Sn4GePb3 in Pmm2 | hybrid DFT (HSE06) | computed band gap 0.00 eV
Cu2SrSiSSe3 in P1 | r2SCAN+D4 | mean electronic relative permittivity 6.514 | long-wavelength refractive index (mean over directions) 2.552
Mg3BAsO3 in P63/mmc | HSEsol | computed band gap 1.45 eV
Ga3In2P3S3 in Pmm2 | SCAN+rVV10 | hole mass (harmonic mean over directions) 0.935 m_e
RhNbTa2 in P4/mmm | hybrid DFT (HSE06) | lowest optical phonon at the zone centre (negative if imaginary) 97.82 cm⁻¹
NbIrCo in P63/mmc, +2.4% uniaxial strain along [11-20] | DFT (r2SCAN) | lowest optical phonon at the zone centre (negative if imaginary) 92.78 cm⁻¹
Mg4KSb3 in R-3m | AK13 | hole mass (harmonic mean over directions) 0.464 m_e
Al2In2As3Sb in R3m | hybrid DFT (HSE06) | computed smallest direct gap 0.229 eV
PbSn2Si in I-42d | DFT (PBEsol) | density of states within about 0.2 eV of the Fermi level 0.080 states/eV per atom
CuLaBaO4 in I4mm, (001) biaxial strain, ε = +1% | HLE17 | computed band gap 0.00 eV
Ga2SSeTe in Cm | DFT (r2SCAN) | formation energy -0.60 eV per atom
Si2Se3O in C2 | DFT (PBEsol) | computed band gap 2.35 eV
LaRhAsO in P4/nmm | hybrid DFT (HSE06) (remark: doubtful: it includes the strain energy of another functional's geometry) | formation energy -2.14 eV per atom
MgCa2PAs in Cmc21 | hybrid DFT (HSE06) | computed smallest direct gap 2.252 eV
cesium hexachloroantimonate in R-3 | r2SCAN+D3(BJ)-ATM | computed band gap 2.46 eV
NiGe in P213 | DFT (LDA) | volume 12.3 Å³ per atom; vs experiment: NiGe (Pnma): volume = 13.40 Å³/atom (diffraction)